Within r²SCAN+rVV10, rhombohedral Rb₃Mo₇S₁₄F₃ (#146) (spin-unpolarized) is found to have a shear modulus of 17.3 GPa and a Young's modulus of 45 GPa.
cubic Eu₃TlO (#221) was studied in r2SCAN meta-GGA, where its largest atomic moment equals 6.68 μB, its magnetisation equals 0.00 T, its size of the spin polarisation at Fermi level equals 0.0 % and its lead of parallel spins over the best other order equals -3 meV per magnetic atom.
Within r²SCAN+U, LiV2O4 (Fd-3m) is found to have a magnetic moment of 0.43 μB/atom.
hexagonal NpOF₂ (#194) was studied in r²SCAN+rVV10, where its density equals 10.17 g/cm³ and its cohesive energy equals 6.24 eV/atom.
Within r²SCAN+rVV10, monoclinic Ca₂ZrBr₆ (#11) (remark: the magnetic order is undecided) is found to have a magnetic moment of 0.00 μB/atom.
tetragonal CsInI₄ (#80) was studied in DFT (PBE), where its volume equals 83.9 Å³/atom. Measurements on CsInI4 (P21/c) find a volume of 47.41 Å³/atom (diffraction).
Within DFT (PBE), triclinic Nb₃S₅ (#1) is found to have a density of 4.93 g/cm³, an energy above competing phases of 5 meV/atom, a cohesive energy of 5.69 eV/atom and a states at Fermi level of 0.06 per eV per atom.
Within r2SCAN meta-GGA, rhombohedral Fe₃CuSb₁₂ (#148) (remark: the magnetic order is undecided) is found to have a largest atomic moment of 1.63 μB, a magnetisation of 0.03 T, a size of the spin polarisation at Fermi level of 47 % and a lead of parallel spins over the best other order of 2 meV per magnetic atom.
rhombohedral MnInCl₃ (#148) was studied in r²SCAN+rVV10, where its calculated least direct gap equals 2.67 eV.
Within DFT (PBEsol), CoNi14In7 (C2/m) is found to have a largest atomic moment of 1.39 μB, a magnetisation of 0.00 T, a size of the spin polarisation at Fermi level of 0.0 % and a lead of parallel spins over the best other order of -4 meV per magnetic atom.
monoclinic Ba₃P₁₄ (#5) was studied in an optimally tuned hybrid (PBE-based, with a spin-orbit correction), where its calculated excess of the least direct gap over the band gap, by the optimally tuned hybrid equals 0.00 eV.
Within r²SCAN+U, rhombohedral Fe₃VO₆ (#146) is found to have a density of 5.15 g/cm³ and an energy above competing phases of 8 meV/atom.
Within HSE06 hybrid DFT, cubic AsH₃ (#198) is found to have a calculated least direct gap of 5.23 eV.
monoclinic Rb₃Co₃F₁₄ (#12) was studied in r²SCAN+U, where its formation energy equals -2.32 eV/atom.
orthorhombic BaBPH₂ (#62) was studied in a learned potential, on a structure that the potential relaxed and DFT didn't, where its volume by a learned potential, on a structure that it relaxed and DFT didn't equals 17.69 Å³ per atom, its formation energy by a learned potential, on a structure that it relaxed and DFT didn't equals -0.528 eV per atom and its energy above rivals by a learned potential, on a structure that it relaxed and DFT didn't equals 143 meV per atom.
hexagonal SrZnAl (#194) was studied in r2SCAN meta-GGA, where its formation energy equals -0.24 eV/atom.
Within r²SCAN+rVV10, Cs2CaSnCl6 (Fm-3m) is found to have a calculated band gap of 3.89 eV.
Within r2SCAN meta-GGA, trigonal Ba₃MgTi₂O₈ (#164) is found to have an electronic permittivity by r2SCAN of 3.72.
monoclinic MnTaO₄ (#14) was studied in r²SCAN+U, where its density equals 7.34 g/cm³.
Rb2SeCl2F4 (I4/mmm) was studied in r2SCAN meta-GGA, where its volume equals 25.3 Å³/atom.
Within HSEsol, monoclinic Ag₃Mg₈Al₃S₁₄ (#12) is found to have a calculated band gap of 1.78 eV.
Within r²SCAN+rVV10, TlReOCl5 (C2) is found to have a calculated least direct gap of 1.09 eV.
Within r²SCAN+U, monoclinic CoMn(SeO₃)₂ (#14) is found to have a volume of 11.9 Å³/atom.
orthorhombic WICl₂ (#63) was studied in r²SCAN+U+rVV10, where its formation energy equals -0.76 eV/atom.
Within HSE06 hybrid DFT, trigonal NaVWO₆ (#149) is found to have a calculated band gap of 3.31 eV.
tetragonal La₃Co₂Si₂N₃ (#139) was studied in r2SCAN meta-GGA, where its density equals 6.65 g/cm³, its energy above competing phases equals -65 meV/atom, its cohesive energy equals 5.70 eV/atom and its states at Fermi level equals 0.35 per eV per atom.
tetragonal Ba₃Tb₂O₅Cl₂ (#139) was studied in r2SCAN meta-GGA, where its formation energy equals -3.32 eV/atom.
Within TASK, rhombohedral KMg₂GaF₆ (#160) is found to have a calculated excess of the least direct gap over the band gap in TASK of 0.04 eV.
tetragonal Ag₂HgSiSe₄ (#121) was studied in HSE06+D3, where its calculated least direct gap equals 1.10 eV, its density equals 6.38 g/cm³ and its energy above competing phases equals 26 meV/atom.
orthorhombic LuIrS₃ (#62) was studied in a learned potential, which relaxed it where DFT didn't, where its volume, as a learned potential alone relaxes it equals 17.43 Å³ per atom, its formation energy, as a learned potential alone relaxes it equals -1.359 eV per atom and its energy above rivals, as a learned potential alone relaxes it equals 63 meV per atom.
Within r²SCAN+rVV10, orthorhombic Mn₄CrS₅ (#20) is found to have a largest atomic moment of 4.13 μB, a magnetisation of 0.00 T and a lead of parallel spins over the best other order of -184 meV per magnetic atom.
hexagonal Nb₅Al₃B (#193) (compare: mixture) was studied in DFT (PBE), where its volume in PBE equals 16.00 Å³ per atom and its formation energy in PBE equals -0.414 eV per atom.